formula & space group & case & experimental value & method & remark & highest zone-center phonon [cm-1] \\
\hline
HfWO5 & Pm & - & - & MACE-MPA-0 (machine-learned potential) & without LO-TO splitting & 836 \\
GeBrI & - & sheet & - & GGA-PBEsol & without LO-TO splitting & 201 \\
In1 O4 Sc1 Zn1 & R3m & - & - & GGA-PBEsol & without LO-TO splitting & 626 \\
rocksalt potassium bromide & Fm-3m & - & KBr (Fm-3m): highest zone-centre phonon = 115 cm⁻¹ (film, far-infrared transmission) & BLYP & without LO-TO splitting & 93 \\
Br1 Cs2 P1 Pb1 & Cmmm & - & - & DFT-LDA & without LO-TO splitting & 233 \\
Al3Ta3N8 & Pm & - & - & PET-OMat-S+D3(BJ) (machine-learned potential) & without LO-TO splitting & 936 \\
zinc-blende CdSe & F-43m & +2% biaxial strain in the (001) plane, other dimensions held & unstrained CdSe (zincblende, F-43m): zone-centre TO phonon = 169 cm⁻¹ (300 K) & MACE-MPA-0 (machine-learned potential) & without LO-TO splitting & 137 \\
orthorhombic iridium monosilicide & - & - & - & MACE-MPA-0 (machine-learned potential) & without LO-TO splitting & 442 \\
Cd1 Hg1 Se1 Te1 & P3m1 & - & - & revPBE+D3(BJ) & without LO-TO splitting & 167 \\
VCo2Ge & Fm-3m & - & - & SevenNet-0 (machine-learned potential) & without LO-TO splitting & 204 \\
Cd4 S1 Se1 Te2 & Pm & at 1 GPa & - & GGA-PBEsol & without LO-TO splitting & 267 \\
Ga1 In1 P2 & P3m1 & +3% [11-20]/[1-100] shear strain & unstrained Ga1 In1 P2 (alloy, F-43m): highest zone-centre phonon = 372 cm⁻¹ (infrared transmission) & GFN1-xTB (tight binding) & without LO-TO splitting & 342 \\
C6 Y1 & P63/mmc & - & - & GGA-PBEsol & without LO-TO splitting & 1530 \\
barium oxide (BaO) & P4/nmm & - & BaO (Fm-3m): highest zone-centre phonon = 146 cm⁻¹ (infrared TO mode) & PBE+D3(BJ) & without LO-TO splitting & 298 \\
Mo1 O6 W1 & P4mm & - & - & GGA-PBEsol & without LO-TO splitting & 1009 \\
SnSiO4 & Cmmm & - & - & rigid-ion Morse (force field) & without LO-TO splitting & 939 \\
germanium selenide (GeSe) & - & 2D form & - & GGA-PBE & without LO-TO splitting & 227 \\
beta-tin nitride & P63/m & - & - & GGA-PBEsol & without LO-TO splitting & 761 \\
Al3 Ga1 N4 & Pm & (001)-plane biaxial strain: +0.75% & - & GGA-PBEsol & without LO-TO splitting & 719 \\
HfNiGe & F-43m & +1% biaxial strain in the (001) plane & - & GGA-PBEsol & without LO-TO splitting & 244 \\
Pd1 Th2 & I4/mcm & at the lattice parameters of Th2Cu & - & GGA-PBEsol & without LO-TO splitting & 181 \\
Mg2 Pt1 & Fm-3m & at the lattice parameters of PtIn2 & - & GGA-PBE & without LO-TO splitting & 230 \\
boron nitride (BN) & P-6m2 & - & BN (hexagonal, AA' stacking, P63/mmc): highest zone-centre phonon = 1366 cm⁻¹ (Raman spectroscopy) & r2SCAN+rVV10 & without LO-TO splitting & 1375 \\
Al2 B2 Mo1 & Imm2 & - & - & PET-OMat-S (machine-learned potential) & without LO-TO splitting & 842 \\
trigonal Te & P3221 & +3.6% uniaxial strain along [0001], other dimensions held & unstrained Te (P3121): highest zone-centre phonon = 141.2 cm⁻¹ (powder, Raman) & r2SCAN+rVV10 & without LO-TO splitting & 133 \\
Mg5S3SeTe & R3m & - & - & PET-OMat-S (machine-learned potential) & without LO-TO splitting & 379 \\
hexagonal perovskite cesium magnesium chloride & - & (0001)-plane biaxial strain: -0.5% & - & GGA-PBE & without LO-TO splitting & 362 \\
Ag1 Cs1 O1 & I4/mmm & (001)-plane biaxial strain: +2% & - & PET-MAD-S 1.6 (machine-learned potential) & without LO-TO splitting & 480 \\
zirconium silicon sulfide (ZrSiS) & P4/nmm & (001) plane strained biaxially by +2.4%, remaining dimensions unchanged & unstrained ZrSiS (tetragonal PbFCl-type, P4/nmm): highest zone-centre phonon = 347 cm⁻¹ (single crystal, 300 K, Raman spectroscopy) & MACE-MPA-0+D3(BJ) (machine-learned potential) & without LO-TO splitting & 322 \\
Cd1 Mg1 Se4 Zn2 & P-42m & (110)-plane biaxial strain: +1.6% & - & GGA-PBE & without LO-TO splitting & 275 \\
B2 silver(I) fluoride & - & - & AgF (NaCl structure, Fm-3m): zone-centre TO phonon = 5.1 THz & PET-OMat-S (machine-learned potential) & without LO-TO splitting & 124 \\
La2PtGeO6 & R-3 & - & - & MACE-MPA-0 (machine-learned potential) & without LO-TO splitting & 539 \\